{"compound": "rhombohedral N8Si5Zr", "space_group": "R-3m", "method": "AM05", "theoretical minimum direct band gap [eV]": 1.491}
{"compound": "tetragonal CaLuZn", "space_group": "I4mm", "method": "rMS-RPBEl", "formation enthalpy [eV atom⁻¹]": -0.12}
{"compound": "LiNbO3-type O3SnZn", "space_group": "R3c", "system": "+2.25% axial strain in the [0001] direction", "method": "r2SCAN", "static dielectric constant ε0": 16.2}
{"compound": "MgRuO4", "space_group": "Pnc2", "method": "r2SCAN+SOC", "electronic DOS in a window of about ±0.4 eV centered on the Fermi energy [states/eV per atom]": 0.617}
{"compound": "hexagonal B4CaV", "space_group": "P6/mmm", "system": "lattice parameters set to CaNbB4 values", "method": "r2SCAN-L", "electronic DOS in a window of about ±0.2 eV centered on the Fermi energy [states/eV per atom]": 0.440}
{"compound": "cubic Ca2PdPt", "space_group": "Fm-3m", "method": "LDA", "mean atomic volume [A^3/atom]": 19.5}
{"compound": "monoclinic Al6Sr2Zn", "space_group": "C2/m", "method": "HSE06", "electronic DOS in a window of about ±0.2 eV centered on the Fermi energy [states/eV per atom]": 0.300}
{"compound": "trigonal Ga3InN6Sc2", "space_group": "P-3m1", "method": "r2SCAN", "calculated density [g/cm³]": 6.480, "mean nearest-neighbour (NN) spacing [Å]": 2.178, "lattice parameter a [Å]": 3.126, "unit-cell parameter c [Å]": 15.08, "⟨d⟩ from the Ga site to its 6 NNs [Å]": 2.156}
{"compound": "MgMnC2O6", "space_group": "R-3", "system": "-1.5% biaxial strain in the (10-10) plane", "method": "SOGGA11", "net spin moment [Bohr magnetons per atom]": 0.50}
{"compound": "Y2AlGaN4", "space_group": "C2/m", "method": "r2SCAN", "remark": "without LO-TO splitting", "highest Γ-point phonon frequency [cm⁻¹]": 624}
{"compound": "monoclinic Bi4CaO8Sr", "space_group": "Cm", "method": "LAK", "remark": "doubtful: it includes the strain energy of another functional's geometry", "mixing energy relative to SrBi2O4 and CaBi2O4 in the C2/m structure [meV per atom]": 3.057}
{"compound": "rhombohedral FeLaO3", "system": "(0001)-plane biaxial strain: -2.4%", "measured": "unstrained FeLaO3 (orthorhombic perovskite, Pnma): ordered moment 4.6 μB (for Fe)", "method": "AM05", "electronic DOS in a window of about ±0.2 eV centered on the Fermi energy [states/eV per atom]": 0.615, "electron spin polarization in an energy window around EF [%]": -58.01, "max. atomic spin moment ms [μB]": 2.865}